HSE run on strontium zinc oxide (SrZnO2) [Pnma] finished: calculated smallest valence-to-conduction band gap at the same k-point = 3.848 eV; vs observed: SrZnO2 (Pnma): band gap 3.95 eV (nanostructure, optical absorption edge)
HSE run on ordered In0.6Al0.4As [R3m], at 4 GPa finished: volume change = -5.373 %
GGA-PBEsol run on InGaAl4P2As4 [Cm], +3% biaxial strain in the (100) plane (remark: doubtful) finished: total (electronic + ionic) dielectric constant = 13.1
r²SCAN run on Mg2LaYPd2Si4 [C222] finished: mean atomic volume = 18.6 A^3/atom
optB88-vdW run on sodium lead zinc fluoride (Na2PbZnF6) [Fm-3m] finished: formation enthalpy = -2.50 eV/atom
EAM (force field) run on TiPd2 intermetallic [I4/mmm], +2% uniaxial strain along [100] finished: mean atomic volume = 16.3 A^3/atom
r2SCAN+SOC run on Nb4Au intermetallic [Fmmm] finished: average DOS within approximately ±0.2 eV of the Fermi level = 0.874 states/eV per atom
HSE run on LaScIn2O6 [R-3] finished: calculated smallest valence-to-conduction band gap at the same k-point = 4.545 eV, Voigt–Reuss–Hill shear modulus = 59.47 GPa, polycrystalline Young's modulus (Hill) = 154.8 GPa, c11 = 245.6 GPa, c12 = 100.7 GPa, c13 = 72.99 GPa
HSE run on Nb3Ru4Cu intermetallic [I4/mmm], -1.2% biaxial strain in the (001) plane finished: mean atomic volume = 14.7 A^3/atom
PET-MAD-S 1.6 (machine-learned potential) run on ordered NbAs0.25P0.75 [Pmm2] (remark: without LO-TO splitting) finished: ω_max(Γ) = 355 cm^-1
revM06 run on SrSiN2 [I-42d] finished: calculated smallest valence-to-conduction band gap at the same k-point = 6.456 eV; vs observed: SrSiN2 (P21/c): optical gap 4.2 eV (roughly, at an unstated temperature)
SevenNet-0 (machine-learned potential) run on GaSn3C3N [Pm] finished: mean atomic volume = 15.4 A^3/atom
GGA-PBEsol run on Ta2CB [P-3m1] finished: average DOS within approximately ±0.2 eV of the Fermi level = 0.525 states/eV per atom, Voigt–Reuss–Hill shear modulus = 126.6 GPa, polycrystalline Young's modulus (Hill) = 328.6 GPa, c11 = 412.9 GPa, c12 = 171.7 GPa, c13 = 181.8 GPa
r²SCAN run on Ga2Al2B2Sb3P3 [C2] finished: average distance d_avg from P to the 4 nearest atoms = 2.270 Å, average distance d_avg from Sb to the 4 nearest atoms = 2.524 Å
PET-MAD-S 1.6 (machine-learned potential) run on delafossite CuAlO2 [R-3m] finished: mean atomic volume = 9.9 A^3/atom; vs observed: volume 10.04 Å³/atom (diffraction)
HSE run on PtIrAl2 [I-4m2] finished: average DOS within approximately ±0.2 eV of the Fermi level = 0.344 states/eV per atom, mean carrier speed at the Fermi energy = 6.507 10⁵ m/s
GGA-PBEsol run on In2Al5As5Sb2 [R3m] finished: frequency of the lowest Γ-point optical mode (negative values denote imaginary frequencies) = 27.84 cm^-1, average κ_L at 300 K = 13.91 W m⁻¹ K⁻¹, basal-plane (⊥ c) lattice thermal conductivity at T = 300 K = 16.35 W m⁻¹ K⁻¹, κ_L,c(300 K) = 9.051 W m⁻¹ K⁻¹, average lattice thermal conductivity of the isotopically pure crystal at 300 K = 13.97 W m⁻¹ K⁻¹
GGA-PBEsol run on lanthanum tin nitride (La2SnN) [R-3m], on the lattice of Y2SnN finished: calculated E_gap = 0.00 eV
HSE run on cubic Na3Sb [Fm-3m], +0.5% uniaxial strain along [001] finished: calculated smallest valence-to-conduction band gap at the same k-point = 1.084 eV, E_strain = -0.035 meV/atom, uniaxial stress (+ tensile, − compressive) = 0.051 GPa; vs observed: Na3Sb (hexagonal, Na3As type, P63/mmc): band gap 1.1 eV (n-type)
r²SCAN run on NbAuLi intermetallic [Cmme], at 6 GPa finished: unit-cell parameter a = 3.977 Å, lattice constant b = 3.977 Å, unit-cell edge length c = 11.68 Å, ρ_calc = 10.68 g/cc, mean NN distance = 2.663 Å, shortest bond length from Nb to its first coordination sphere = 2.812 Å
MACE-MPA-0 (machine-learned potential) run on Nb3Pt4 intermetallic [I4/mmm] finished: mean atomic volume = 16.8 A^3/atom
r²SCAN run on Y4Zr intermetallic [I4/m] finished: bulk resistivity × MFP, c direction = 20.75 10⁻¹⁶ Ω m²
optPBE-vdW run on chloromagnesite (MgCl2), +1.8% shear strain between [1-100] and [11-20] (remark: without LO-TO splitting) finished: ω_max(Γ) = 338 cm^-1
mBEEF run on lanthanum tin selenide (La2SnSe) [P4/mmm] finished: average DOS within approximately ±0.2 eV of the Fermi level = 0.211 states/eV per atom, mean carrier speed at the Fermi energy = 5.038 10⁵ m/s
PET-OMAD-S+D3(BJ) (machine-learned potential) run on ordered SiSe1.5S0.5 [C2] (remark: doubtful: it relaxed to a cell whose proportions differ from the given one's by over 8%) finished: mean atomic volume = 22.5 A^3/atom
GGA-PBEsol run on LaScPS [R3m] finished: product of resistivity and electron mean free path, averaged over directions = 16.49 10⁻¹⁶ Ω m², ρ_0λ within the basal plane = 17.31 10⁻¹⁶ Ω m², bulk resistivity × MFP, c direction = 15.06 10⁻¹⁶ Ω m², Hill-averaged Poisson ratio = 0.258, polycrystalline P-wave velocity = 5.811 km s⁻¹, polycrystalline shear wave velocity = 3.321 km s⁻¹
vdW-DF3-opt1 run on HfSeH2 [R3m], -0.75% biaxial strain in the (0001) plane finished: frequency of the lowest Γ-point optical mode (negative values denote imaginary frequencies) = 171.5 cm^-1
GGA-PBEsol run on K2ZnSiS4 [I-4] finished: directional harmonic mean hole mass ⟨1/m_h*⟩⁻¹ = 1.046 m_0, Voigt–Reuss–Hill shear modulus = 13.86 GPa, polycrystalline Young's modulus (Hill) = 36.54 GPa, c11 = 76.33 GPa, c12 = 27.59 GPa
DFT-LDA run on BaSrCa2Sn2 [Pmn21] (remark: doubtful: the gap is so narrow that the bands may be inverted) finished: effective mass of electrons = 0.13 m_0
r²SCAN run on indium gallium aluminum antimonide (InGa2AlSb4) [Pmm2] finished: frequency of the lowest Γ-point optical mode (negative values denote imaginary frequencies) = 43.26 cm^-1, average κ_L at 300 K = 16.77 W m⁻¹ K⁻¹, average lattice thermal conductivity of the isotopically pure crystal at 300 K = 16.97 W m⁻¹ K⁻¹
GGA-PBEsol run on TiW3 intermetallic [P2/m] finished: average DOS within approximately ±0.2 eV of the Fermi level = 0.899 states/eV per atom, mean carrier speed at the Fermi energy = 4.101 10⁵ m/s, direction-averaged ω_p = 6.494 eV, product of resistivity and electron mean free path, averaged over directions = 7.103 10⁻¹⁶ Ω m²
AM05 run on MgNi2Al [P4/mmm], +2.25% uniaxial strain along [110], other dimensions held (remark: without LO-TO splitting) finished: ω_max(Γ) = 322 cm^-1